Compound	Space group	System	experiment	Theory	Remark	Result
orthorhombic BAl6P2As5	#44	biaxially strained by +0.5% in the (001) plane	-	PET-MAD-S 1.6+D3(BJ) (machine-learned potential)	-	average volume per atom 21 Å^3/atom
tetragonal MnZrSb	#129	-	-	r2SCAN+rVV10	-	theoretical band-gap energy 0.0 eV
monoclinic Bi2PbAgTe4	#10	under 2 GPa	-	PET-MAD-S 1.6 (machine-learned potential)	-	average volume per atom 31 Å^3/atom
trigonal Zr2Sn3SSe9	#156	uniaxially strained by +1.5% along [11-20]	-	rev-vdW-DF2	-	strain energy 1.628 meV per atom; σ (uniaxial, tension positive) 1.374 GPa
tetragonal Cu4Ni3Rh	#139	under 20 GPa	-	r2SCAN	-	average volume per atom 11 Å^3/atom
tetragonal Hf5P4	#87	-	-	BEEF-vdW	-	density of states within about 0.2 eV of the Fermi energy 0.525 states/eV per atom
tetragonal Zn2Ru4HfGe	#123	-	-	PBEsol	-	bulk modulus B_0 220 GPa
monoclinic C10H8I2N2Pt	#15	-	-	r2SCAN	doubtful	electron band mass 2.85 m₀
Na3Mg4Y	P4/mmm	-	-	SevenNet-l3i5 (machine-learned potential)	-	bulk modulus B_0 19 GPa
monoclinic ZnCdCs4Ge2	#12	biaxially strained by +3% in the (001) plane	-	PBEsol	doubtful: the gap is so narrow that the bands may be inverted	electron band mass 0.40 m₀
monoclinic Mo2S3	#11	+2.25% biaxial strain parallel to (001), zero out-of-plane strain	-	mBEEF	doubtful: the average over energy may be far from the value at the Fermi level itself, and can even change the other way	density of states within about 0.2 eV of the Fermi energy 0.396 states/eV per atom
orthorhombic Al2OTe2	#44	-	-	HSE06	-	bulk modulus B_0 20 GPa
cubic AuIn3Ag12	#229	-	-	vdW-DF-C09	-	density of states within about 0.4 eV of the Fermi energy 0.273 states/eV per atom
β-WO3	#60	-	WO3 (P21/c): volume 13.24 Å³/atom (diffraction)	PBEsol	-	average volume per atom 14 Å^3/atom
InGa2B2Sb5	R3m	-	-	MACE-MPA-0 (machine-learned potential)	-	arithmetic mean of the Voigt and Reuss shear moduli 22.41 GPa; Hill-averaged Young's modulus 59.08 GPa; C11 76.80 GPa; C12 32.40 GPa; C13 41.15 GPa; C33 116.8 GPa
monoclinic NbAlSc2O7	#12	C2/m configuration, 0% heteroatomic pairs	-	r2SCAN	-	enthalpy of formation -3.4 eV atom⁻¹
trigonal AlGa2As2P	#156	-	-	PBEsol	-	transverse wave speed c_T in a polycrystalline solid 3.153 km s⁻¹; θ_D^el 372.8 K
trigonal Mn2SeTe	#156	cell parameters taken from Cd2SeTe	Mn2SeTe (alloy, P63mc): band gap 2.7 eV (film, UV-visible optical transmission)	HSE06	-	theoretical band-gap energy 1.2 eV
hexagonal InPtTi	#189	-	-	r2SCAN	doubtful: it includes the strain energy of another functional's geometry	enthalpy of formation -0.7 eV atom⁻¹
monoclinic Gd2BaSe3	#12	biaxially strained by -0.8% in the (100) plane	-	PBEsol	-	magnetic moment 0.0 μB per atom
tetragonal Sc4CSb2	#139	-	-	r2SCAN+SOC	-	enthalpy of formation -1.0 eV atom⁻¹
trigonal VW3Se3Te5	#156	-	-	HSE06	-	magnetic moment 0.1 μB per atom
tetragonal MgEu4Sr	#123	-	-	MACE-MPA-0 (machine-learned potential)	-	C44 16.69 GPa; ν_H 0.213; longitudinal sound speed in the polycrystalline material 2.470 km s⁻¹; transverse wave speed c_T in a polycrystalline solid 1.492 km s⁻¹; θ_D^el 141.2 K
Sc2PdCu	Fm-3m	-	-	PET-OMAD-S (machine-learned potential)	-	longitudinal sound speed in the polycrystalline material 4.981 km s⁻¹; transverse wave speed c_T in a polycrystalline solid 2.524 km s⁻¹; θ_D^el 327.5 K